AlCuRu2 (space group Pmmm)
functional: r²SCAN
DOS within ~0.2 eV of EF: 1.308 states/eV per atom
mean magnitude of the group velocity on the Fermi surface: 3.399 10⁵ m/s

Si2Ge3C (space group Imm2)
functional: HSE06
remark: doubtful
computed Eg (direct): 0.643 eV

AlGa5P4As2 (space group P3m1)
functional: LDA
mh* (harmonic average over directions): 0.192 m_0

Be2HgCd2Se5 (space group R3m)
functional: SevenNet-0+D3(BJ) (machine-learned potential)
lowest q = 0 optical phonon frequency ν_opt (minus sign if imaginary): 15.89 cm^-1

PdPt5 (space group C2/m)
functional: HSE06
DOS within ~0.2 eV of EF: 1.185 states/eV per atom

YAu2Ge2 (space group I4/mmm), at 9 GPa
functional: HSEsol
atomic volume: 17.9 Å³/atom

Ba2AuSb (space group Fm-3m)
functional: GW (G0W0 from r2SCAN)
computed E_gap: 1.18 eV

PdSrSb (space group P63/mmc)
functional: HSE03+SOC
lowest q = 0 optical phonon frequency ν_opt (minus sign if imaginary): 51.45 cm^-1

RuCuAl6 (space group Fm-3m)
functional: r²SCAN
crystal density: 4.760 g/cm³
average nearest-neighbor distance: 2.721 Å
lattice parameter a: 7.695 Å
Ru-site bond length averaged over the 12 nearest neighbours: 2.721 Å

molybdenum, -1% uniaxial deformation along [110]
functional: PBEsol
computed E_gap: 0.00 eV
experimental value: unstrained Mo (Im-3m): band gap 0 eV (a metal, no gap)

ordered SrCdSi0.5Ge0.5 (space group P4mm)
functional: r²SCAN
DOS within ~0.2 eV of EF: 0.182 states/eV per atom

Li2Mg2AsP (space group P-4m2), 2 + 2 superlattice
functional: PBEsol
atomic volume: 18.5 Å³/atom